First-principles data

compound, case, theory, IP [eV], expt.
zinc oxide(10-10) slab, film 11.4 angstroms in thickness, HSE06@PBE, 7.35, ionisation energy = 7.82 eV ((10-10) face)